DFT results

compound	space group	system	functional	remark	result	experiment
rhombohedral Bi2Te3	R-3m	-	vdW-DF-cx	-	V/N 34.2 Å³ per atom	volume 33.95 Å³/atom (diffraction)
monoclinic TiS3	P2_1/m, monoclinic	-	PBE0	-	unit-cell parameter a 5.005 Å; lattice parameter b 3.396 Å; unit cell dimension c 9.498 Å; lattice angle β 96.47 deg	a = 4.968, b = 3.401, c = 8.81 Å (295 K, powder X-ray diffraction, on the paper's own axes)
NaV2O4	C2/c	-	RPBE	-	V/N 12.4 Å³ per atom	volume 11.58 Å³/atom (293 K, diffraction)
transjordanite (Ni2P)	-	-	LAK	-	unit-cell parameter a 5.868 Å; unit cell dimension c 3.395 Å	a = 5.85, c = 3.37 Å (Fe2P type)
monoclinic In2Li2GeSe6	Cc, monoclinic	cell and ions relaxed in r2SCAN+rVV10	evGW0	-	calculated minimum direct band gap 2.87 eV	band gap 2.3 eV
BaGa4Se7	Pc	-	rev-vdW-DF2	-	calculated minimum direct band gap 1.46 eV	band gap 2.64 eV
B2 AgLa	-	-	vdW-DF3-opt2	-	elastic tensor component C33 67.7 GPa; elastic tensor component C44 23.4 GPa; elastic tensor component C66 23.4 GPa	C44 20.9 GPa (270 K, elastic constant measurement)
TbN	Fm-3m	-	HSEsol	4f levels left out	calculated minimum direct band gap 1.00 eV	-
tetragonal Cu2Sc	I4/mmm, tetragonal	-	GGA-PBEsol	-	V/N 14.5 Å³ per atom	-
trigonal Bi2Mg2Ca	P-3m1, trigonal	-	HSEsol	-	heat of formation -0.69 eV atom⁻¹	-
B1 NaF	-	-	revPBE+D3	without LO-TO splitting	highest Γ-point phonon frequency 247 cm-1	highest zone-centre phonon 250.5 cm⁻¹
hexagonal close-packed Re	-	-	vdW-DF3-opt2	-	elastic tensor component C33 690 GPa; elastic tensor component C44 161 GPa; elastic tensor component C66 178 GPa	C33 682.7 GPa (single crystal, 298 K, adiabatic), C44 168.5 GPa (hexagonal, single crystal, 293 K, ultrasonic), C66 171.4 GPa (hexagonal, single crystal, 298 K)
filled skutterudite Ru4EuSb12	-	-	HSE06+D3	perhaps far from converged in the k-mesh	Debye temperature θ_D 294 K	Debye temperature 262 K (filled skutterudite, single crystal, calorimetric, with separate Einstein mode)
rutile CrO2	-	-	GGA-PBEsol	-	unit-cell parameter a 4.393 Å; unit cell dimension c 2.889 Å	a = 4.41 Å
monoclinic Pb2Nb2O15Se4	C2/c, monoclinic	-	vdW-DF3-opt2	-	V/N 15.6 Å³ per atom	volume 15.45 Å³/atom (293 K, diffraction)
CaWO4	I41/a	-	PBE+D3	-	B_0 79 GPa	bulk modulus 77 GPa (scheelite, powder, high-pressure X-ray diffraction)
orthorhombic Si2ON2	Cmc2_1, orthorhombic	-	optB86b-vdW	-	elastic tensor component C33 310 GPa; elastic tensor component C44 133 GPa; elastic tensor component C66 71.2 GPa	-
orthorhombic ZnCs2Ge3Se8	P2_12_12_1, orthorhombic	cell and ions relaxed in r2SCAN+rVV10	TASK	-	calculated E_gap 2.30 eV	band gap 2.31 eV (orthorhombic)
Pd	Fm-3m	-	r²SCAN	-	elastic tensor component C33 235 GPa; elastic tensor component C44 76.5 GPa; elastic tensor component C66 76.5 GPa	C44 71.2 GPa (0 K, adiabatic)
diaspore (AlO2H)	Pnma, orthorhombic	-	HSE06+D3	-	heat of formation -2.45 eV atom⁻¹	formation enthalpy -1000 kJ/mol (evaluated fit to measured solubilities and phase equilibria)
monoclinic NbSmO4	-	-	r²SCAN+D4	-	heat of formation -3.49 eV atom⁻¹	-
Sc2ZnS4 thiospinel	-	-	r²SCAN+D4	-	V/N 20.4 Å³ per atom	-
orthorhombic Hg3Cs2S4	Ibam, orthorhombic	-	GGA-PBE	-	heat of formation -0.59 eV atom⁻¹	-
cubic Cr	Im-3m, cubic	-	revPBE	-	v_L 6.63 km/s; S-wave velocity V_S 4.14 km/s; Debye temperature θ_D 585 K	longitudinal speed of sound 6.608 km/s (polycrystal, 293 K), transverse speed of sound 4.03 km/s (polycrystal, 293 K), Debye temperature 630 K (bcc)
cubic TiC	-	-	r²SCAN0	-	B_0 284 GPa	bulk modulus 242 GPa (rock-salt)
orthorhombic PtMo	Pmma, orthorhombic	-	OFR2	-	heat of formation -0.35 eV atom⁻¹	-
cementite (Fe3C)	-	-	BLYP	-	total magnetic moment per atom 1.43 Bohr magnetons per atom	saturation moment per atom 1.2 μB (cementite, 291 K, average per Fe atom at 18 C)
CsCl-type CsI	Pm-3m, cubic	-	GGA-PBE	without LO-TO splitting	highest Γ-point phonon frequency 46 cm-1	highest zone-centre phonon 63.71 cm⁻¹ (measured phonon dispersion)
alamosite (PbSiO3)	-	-	GGA-PBEsol	-	V/N 14.9 Å³ per atom	volume 14.93 Å³/atom (diffraction)
tetragonal Au2Hf	I4/mmm, tetragonal	-	r²SCAN	-	total magnetic moment per atom 0.06 Bohr magnetons per atom	-
LuCoC2	Amm2	-	HSE	-	V/N 11.3 Å³ per atom	-
2H-SnS2	P-3m1, trigonal	-	vdW-DF3-opt2	-	B_0 36 GPa	bulk modulus 27.9 GPa